DFT results

We ran DFT (r2SCAN) on AgIn2Zr in P4/mmm and found that its average volume per atom is 20.8 Å³/atom.
We ran r2SCAN+rVV10 on K2O3Pb2 in I2_13 and found that its average volume per atom is 20.8 Å³/atom. In the lab, it shows a volume of 21.31 Å³/atom (diffraction).
We ran DFT (r2SCAN) on PPd5 in C2/m and found that its average volume per atom is 14.9 Å³/atom.
When B3 BeSe is calculated with DFT (r2SCAN), the average volume per atom is 17.2 Å³/atom.
We ran r2SCAN+rVV10 on ordered AgIn0.5Al0.5Te2 in I-4 and found that its average volume per atom is 31.9 Å³/atom.
We ran DFT (r2SCAN) on KO3P in Pnma and found that its average volume per atom is 16.1 Å³/atom. Measurements on it find a volume of 17.11 Å³/atom (diffraction).
When O32V25 in P1 is calculated with r2SCAN+U, the average volume per atom is 10.4 Å³/atom.
We ran DFT (r2SCAN) on HfCuSn in P63mc and found that its average volume per atom is 18.3 Å³/atom.
We ran DFT (r2SCAN) on O5Ti4 in I4/m and found that its average volume per atom is 10.0 Å³/atom.
When FeMnNb4O12 in P2_12_12 is calculated with r2SCAN+U, the average volume per atom is 11.7 Å³/atom.
We ran DFT (r2SCAN) on Fe2Ge4Ho3 in C2/m and found that its average volume per atom is 19.0 Å³/atom.
When MnOs3 in P6_3/mmc is calculated with DFT (r2SCAN), the average volume per atom is 13.6 Å³/atom.
When La2SrTe4 in I-42d is calculated with r2SCAN+rVV10, the average volume per atom is 33.0 Å³/atom.
When F4MnTl in C2/c is calculated with r2SCAN+U, the average volume per atom is 15.1 Å³/atom.
We ran r2SCAN+U on Fe5Cr(PO4)6 in C2/m and found that its average volume per atom is 10.7 Å³/atom.
When MoO12W4 in C2/m is calculated with DFT (r2SCAN), the average volume per atom is 11.7 Å³/atom.